First-principles data

Task: estimate the DFT (PBE) result for neutral niobium on the cobalt site in Li2Co3NbO8 in P63mc, No. 186 (28-atom cell).
Answer: net spin moment of the cell 6 μB and largest spin moment on one atom 2.465 μB

Q: What does DFT (r2SCAN) give for the neutral indium vacancy in cubic InN (32-atom cell, N-rich) (remark: doubtful)?
A: The formation energy is 6.2 eV.

Q: What does MACE-MPA-0 (machine-learned potential) give for AlPb5S2Se2Te2 in Cm, No. 8 (far pair)?
A: The interaction energy of the pair (negative for attraction) is 0.625 eV.

Task: estimate the DFT (PBEsol) result for the (110) surface plane of Heusler TiFe2Sn (8.4 Å film).
Answer: density of states within about 0.2 eV of the Fermi level 1.004 states/eV per atom, spin polarisation near the Fermi level -50.27 % and largest spin moment on one atom 1.431 μB

Q: What does DFT (r2SCAN) give for CaZrO3 in I4/mcm, No. 140?
A: The volume is 13 Å³ per atom.
Measurements on CaZrO3 (Pm-3m) find a volume of 12.99 Å³/atom (diffraction).

Task: estimate the DFT (r2SCAN) result for neutral gallium on the antimony site in zinc-blende GaSb in F-43m, No. 216 (32-atom cell, Sb-rich) (remark: doubtful).
Answer: formation energy 1.4 eV

Task: estimate the PET-OMAD-S (machine-learned potential) result for titanium on the hafnium site in HfTe2 in P-3m1, No. 164 (1 in 9) (remark: doubtful: it includes the strain energy of another functional's geometry).
Answer: substitution energy 0.4 eV

Q: What does LDA (VWN) give for ordered NiGe0.5Si0.5 in Pmc21, No. 26?
A: The density of states within about 0.4 eV of the Fermi level is 0.290 states/eV per atom.

Q: What does DFT (PBE) give for K3Ag in Pm-3m, No. 221 (remark: doubtful: the cell and its end members may not have kept one structure)?
A: The energy of mixing from K and Ag in the Fm-3m structure is 102.5 meV/atom.

Q: What does PBE+D3(BJ) give for MoSeTe in R3m, No. 160?
A: The electron effective mass is 0.52 electron masses.

Q: What does DFT (PBE) give for TaNbW2Se8 in Pmm2?
A: The density of states within about 0.4 eV of the Fermi level is 0.353 states/eV per atom.

Task: estimate the DFT (LDA) result for the (001) surface of scheelite-type PbWO4 in I41/a (11.6 Å film).
Answer: calculated band gap 2.6 eV
As measured, bulk PbWO4 (I41/a) has a band gap of 4.7 eV (thermoluminescence and photocurrent).

Task: estimate the DFT (PBE) result for the (110) surface plane of CsKSnCl6 in F-43m, No. 216 (7.4 Å film).
Answer: surface energy 0.1 J/m²

Task: estimate the DFT (r2SCAN) result for the (100) surface plane of MoPtNi in Imm2, No. 44 (4.0 Å film).
Answer: calculated band gap 0.0 eV

Task: estimate the DFT (PBEsol) result for Bi substituting for Mo (site 2 of 3) in a sheet of TaMo3Se8 (1 in 9).
Answer: work function 5.3 eV

Task: estimate the DFT (PBE) result for the (001) surface plane of Ta2VC3 in Immm, No. 71 (13.8 Å film).
Answer: calculated band gap 0.0 eV